uranium tetraboride in No. 127 | BEEF-vdW | unit-cell edge length a 7.058 Å | length of lattice vector c 3.982 Å; vs experiment: a = 7.075, c = 3.979 Å (diffraction)